Calculated properties

When WMoN (R3m) is calculated with DFT (r2SCAN), the density of states within about 0.2 eV of the Fermi level is 0.506 states/eV per atom and the mean Fermi velocity is 4.147 10⁵ m/s.

When HgBrI (P-4m2) is calculated with MACE-MPA-0+D3(BJ) (machine-learned potential), the bulk modulus is 12 GPa.

We ran DFT (PBEsol) on a (100)-oriented surface of niobium diarsenide (C2/m) (12.3 Å thick film) and found that its work function is 4.74 eV.

We ran DFT (PBE) on the (100) surface of Ga3Al2PSb4 (Imm2) (8.5 Å film) (remark: doubtful: it includes the strain energy of another functional's geometry) and found that its surface energy is 0.49 J/m2.

When the point defect N_O (site 1 of 2) in InCu2ScO4 (C2/m) (at a (001) biaxial strain of -0.75% (ordered structure's axes), site fraction 1/16) is calculated with DFT (PBEsol), the lattice constant a is 11.47 Å, the lattice constant b is 3.229 Å, the lattice constant c is 5.710 Å, the mean distance from the doped site to its nearest neighbour is 1.775 Å and the change in volume per atom is 0.200 %.

When Ti2LaKO6 (P4/mmm) is calculated with DFT (LDA), the theoretical widest gap near the Fermi level is 1.821 eV and the theoretical gap between filled and empty levels is 1.821 eV.

When the point defect Si_Ga in Al5GaAs6 (P3m1) (1/4 substitution) is calculated with DFT (PBEsol), the substitution energy is 1.24 eV.

When a 2D sheet of graphite (carbon) (P6_3/mmc) (3 monolayers) is calculated with DFT (r2SCAN), the work function is 4.34 eV. When C (graphene, P63/mmc) is measured, the work function is 4.6 eV (monolayer).

We ran PBE+D3 on a sheet of In3GaTeSe3 (Cm) (1 layer) (remark: doubtful) and found that its ionization energy is 5.76 eV.

When a (11-20)-oriented surface of ordered PbS0.5Se0.5 (R-3m) (8.5 Å thick film) is calculated with DFT (PBEsol), the electron affinity is 3.54 eV.

When sodium nitrite (Imm2) is calculated with HSE06@PBE, the theoretical widest gap near the Fermi level is 4.391 eV and the theoretical gap between filled and empty levels is 4.391 eV. Experiment gives it an optical gap of 3.14 eV (293 K).

When a sheet of Hf3ZrS8 (P2/m) (2 layers) is calculated with HSE06@PBE, the electron affinity is 4.88 eV.